* MnWCo3 (space group Cc): PET-OMat-S (machine-learned potential) mean atomic volume 12.0 A^3/atom
* CsMg3ZnPAs2 (space group Pmm2, #25): r²SCAN mean atomic volume 25.3 A^3/atom
* Ni2Sn3 (space group P-3m1, #164): MACE-MPA-0 (machine-learned potential) mean atomic volume 19.4 A^3/atom
* CrB2 (space group Cmmm, #65), 90° magnetic spiral: PBEsol mean atomic volume 7.5 A^3/atom; vs measured: CrB2 (P6/mmm): volume = 7.82 Å³/atom (diffraction)
* HfTi3WC5 (space group R3m, #160): OFR2 mean atomic volume 10.6 A^3/atom
* SnGe2Si2 (space group Imm2): PBEsol mean atomic volume 23.7 A^3/atom
* LiCuSO4 (space group I-4, #82): vdW-DF mean atomic volume 13.3 A^3/atom
* Ta2IrAl3 (space group P63/mmc, #194), 4 GPa: r²SCAN mean atomic volume 15.0 A^3/atom